Computed values

Pb2CdSeTe2 in C2/m, (110)-oriented surface, 4.2 Å thin film; HISS; ionization energy 5.38 eV
BaSrSnBiO6 in F-43m; r2SCAN; ρ 7.097 g/cm3; average nearest-neighbor distance 2.254 Å; lattice parameter a 8.467 Å; mean Ba–neighbor distance (12 nearest neighbors) 2.994 Å; mean Sr–neighbor distance (12 nearest neighbors) 2.994 Å
ordered Mg0.5Cd0.5Te in Pmn21, neutral Cd vacancy, 32-atom supercell, elemental reference states; r2SCAN+D4 (remark: doubtful: it includes the strain energy of another functional's geometry); defect formation energy 3.43 eV
RaFAt in P4/nmm; PET-MAD-S 1.6 (machine-learned potential); elastic stiffness c44 10.25 GPa; Poisson's ratio νH in the Hill approximation 0.304; longitudinal sound speed in the polycrystalline material 2.259 km s⁻¹; polycrystalline transverse sound velocity 1.199 km s⁻¹; Debye temperature from elastic constants 122.0 K
Pt2PdB in Cmcm; MACE-MPA-0 (machine-learned potential) (remark: without LO-TO splitting); highest optical phonon frequency at Γ 462 cm-1
Ca2YAu3 in Cmmm; v2-sregTM; DOS near EF (about ±0.2 eV) 0.615 states/eV per atom
TaNiGa in P-62m, (10-10)-oriented surface, 21.7 Å thin film; HSE06; DOS near EF (about ±0.2 eV) 0.446 states/eV per atom
Ag3PTe4 in Pmn21, (100)-oriented surface, 17.3 Å thin film; PBEsol; ionization energy 4.57 eV
MoVS3Se in Pm, 2D sheet, 1-layer slab; HSE06+D3(BJ) (remark: doubtful: it includes the strain energy of another functional's geometry); formation energy per atom -0.80 eV per atom
LiMgInO3 in Imm2, (010)-oriented surface, 4.3 Å thin film; HSE06; specific surface energy 0.91 J/m2
TiCr2, (10-10) film, about 8 Å thick, with Mo for the outermost Cr; PBEsol; average nearest-neighbor distance 2.468 Å; thickness excluding van der Waals radii 7.284 Å; minimum distance d_min from a substitution site to any atom in the rest of the slab 2.447 Å
Al4Zr2C5 in R-3m, Na substituting for Zr, 1 in 6; LDA (remark: doubtful: it includes the strain energy of another functional's geometry); ΔE_sub 6.61 eV
2H-NbS2 in P63/mmc, Ga substituting for Nb, 1 in 8; HSE12s; DOS near EF (about ±0.4 eV) 0.328 states/eV per atom
NbSe2Br2 in C2/m; DD-RSH-CAM; theoretical largest energy gap near the Fermi level 2.158 eV; theoretical energy gap between occupied and unoccupied states 2.158 eV
TaNiSi in P-62m, (10-10) surface, 15.9 Å film; r2SCAN; specific surface energy 2.89 J/m2
MnNi3 in I4/mmm; r2SCAN (remark: doubtful); atomic volume 11.2 A^3/atom; vs measured: MnNi3 (Pm-3m): volume 11.60 Å³/atom (diffraction)
SrAu2AgZn2 in P-3m1; HSE06 (remark: doubtful: it includes the strain energy of another functional's geometry); formation energy per atom -0.40 eV per atom
ordered Sn0.25Ge0.75 in C2; PBEsol; DOS near EF (about ±0.4 eV) 0.062 states/eV per atom
CaMnIrGe2 in I-4m2, (100)-oriented surface, 4.0 Å thin film; rVV10; DOS near EF (about ±0.2 eV) 0.696 states/eV per atom; electron spin polarization in an energy window around EF -3.93 %; maximum atom-resolved spin moment 3.556 μ_B
CoPtO3 in Cmmm; r2SCAN; DOS near EF (about ±0.4 eV) 0.259 states/eV per atom; electron spin polarization in an energy window around EF -79.78 %; maximum atom-resolved spin moment 2.696 μ_B
RbCo3O6 in C2/m, (010) surface, 8.4 Å film; PBEsol; ionization energy 5.55 eV
SrZnGa2Sn in Imm2, (100)-oriented surface, 8.9 Å thin film; PBEsol+D3(BJ) (remark: doubtful); DOS near EF (about ±0.2 eV) 0.365 states/eV per atom
Y4Ir2Pd in R-3m, (10-11)-oriented surface, 12.3 Å thin film; optB88-vdW; DOS near EF (about ±0.2 eV) 0.708 states/eV per atom
Sn3As2Se6 in P-3, neutral As-on-Sn antisite defect (8-fold site), 33-atom supercell, elemental reference states; SCAN (remark: doubtful: it includes the strain energy of another functional's geometry); defect formation energy 1.83 eV